Simulation summary

Within rev-vdW-DF2, NbHf2Te6 [C2/m, #12] is found to have a density of 7.640 g/cm³, a mean distance to the nearest neighbour of 2.846 Å, a lattice constant a of 17.80 Å, a lattice constant b of 3.815 Å, a lattice constant c of 8.243 Å and a β of the conventional cell of 109.3 °. Within PBEsol, GaZnTi [P63/mmc, #194] is found to have a volume of 15 Å³/atom. In5RuSc [P4/mmm, #123] was studied in PET-OMat-S (machine-learned potential), where its volume equals 22 Å³/atom. Within r2SCAN, ordered AlAs0.25Sb0.75 [Amm2, #38] is found to have a volume of 28 Å³/atom. Within PBEsol, CuDyOSe [P4/nmm, #129] (biaxially strained by -0.75% in the (100) plane) is found to have a net moment of 1.2 μB/atom. CrPt2Ga [P4/mmm] was studied in LDA, where its net moment equals 0.0 μB/atom. Within r2SCAN+rVV10, FeGe2F6 [P-1, #2] (biaxially strained by -1% in the (001) plane) is found to have a volume of 15 Å³/atom. orthorhombic AgCNS [Pnnm, #58] (under uniaxial strain of +2% in the [001] direction) was studied in r2SCAN, where its volume equals 20 Å³/atom. Experimentally, unstrained AgCNS (Pnnm) has a volume of 20.16 Å³/atom (diffraction). Within MN15-L, Ca2SrTe3 [P-3m1, #164] is found to have an onset of strong absorption (10 per μm) of 2.893 eV, a reflectance at 589 nm of 21.38 %, a refractive index at 589 nm of 2.720, an extinction coefficient at 589 nm of 0.000, a refractive index at 193 nm of 1.970 and an extinction coefficient at 193 nm of 1.977. Within HISS, Zr2HfS2Te3Se [P1, #1] (remark: doubtful: it includes the strain energy of another functional's geometry) is found to have an energy relative to the Cm order with 44% unlike pairs of -1.851 meV/atom. Within SG4, MgHfZnCd [Amm2] (remark: doubtful: it includes the strain energy of another functional's geometry) is found to have an energy relative to the Pmmm order of -14.47 meV/atom. Within HSE06, Co2Gd2B3C [P1, #1] (at 1.5 GPa) is found to have a density of states within about 0.2 eV of the Fermi level of 0.217 states/eV per atom, a spin polarisation near the Fermi level of 3.10 % and a largest spin moment on one atom of 7.029 μB. Within PBEsol, LaCuO3 [R-3c] (-1% uniaxial strain along [11-20]) is found to have a density of states within about 0.2 eV of the Fermi level of 0.263 states/eV per atom, an energy relative to the unstrained cell of 0.413 meV/atom and a uniaxial stress, positive in tension of -1.118 GPa. Sn2As2Te5 [P3m1, #156] (ordering with P3m1 symmetry, 21% of pairs unlike) was studied in LDA (remark: doubtful: it includes the strain energy of another functional's geometry), where its energy relative to the P-3m1 order with 29% unlike pairs equals -0.177 meV/atom. In3Al3Ga4P4Sb6 [Cm, #8] (at 1.5 GPa) was studied in r2SCAN, where its volume equals 26 Å³/atom. Within PBEsol, IGZO [R3m, #160] (biaxially strained by +3% in the (11-20) plane) is found to have a volume of 12 Å³/atom.